Simulation summary

* orthorhombic AlTaO4 in #36, under uniaxial strain of +1.5% in the [001] direction: PET-OMat-S (machine-learned potential) strain energy per atom 0.789 meV/atom, σ_uniaxial (tensile > 0) 1.530 GPa
* monoclinic PbSnSTe in #10: DFT-PBEsol mean atomic volume 28.1 Å^3/atom
* zinc-blende ZnS in F-43m, +1% biaxial strain in the (111) plane: DFT (LDA) mean atomic volume 18.8 Å^3/atom; vs experiment: unstrained ZnS (F-43m): volume = 19.84 Å³/atom (diffraction)
* orthorhombic Ti11VO24 in #25: DFT-PBE mean atomic volume 12.9 Å^3/atom
* ZnAg2Ge in Fm-3m: DFT-PBE enthalpy of formation 0.14 eV per atom
* In2Ga2Se3Te, isolated sheet, in-plane εxx = εyy = +3%: HSE06@PBE (remark: doubtful) ionisation energy 5.94 eV
* orthorhombic Mo2IrCu in #25, under 6 GPa pressure: PET-OMAD-S (machine-learned potential) mean atomic volume 13.7 Å^3/atom
* cubic NbW2Al in #225: DFT-PBE electronic DOS in a window of about ±0.2 eV centered on the Fermi energy 0.923 states/eV per atom, ⟨vF⟩ 4.373 10⁵ m/s, isotropic shear modulus μ (Hill approximation) 45.13 GPa, polycrystalline Young's modulus (Hill) 126.4 GPa, elastic stiffness coefficient c11 222.3 GPa, elastic stiffness coefficient c12 206.2 GPa
* monoclinic GaAl5P6 in #8: DFT-PBEsol mean atomic volume 20.4 Å^3/atom
* tetragonal CsN2 in #139: PBEsol+D3(BJ) mean atomic volume 23.8 Å^3/atom
* α-Mg3Bi2 in #164: DFT-PBEsol (remark: without LO-TO splitting) maximum zone-center phonon frequency (no LO-TO splitting) 232 cm^-1
* monoclinic PtIr7Ge7Si in #8, fixed PtNi7Ge7Si cell: DFT-r2SCAN calculated VBM–CBM gap 0.00 eV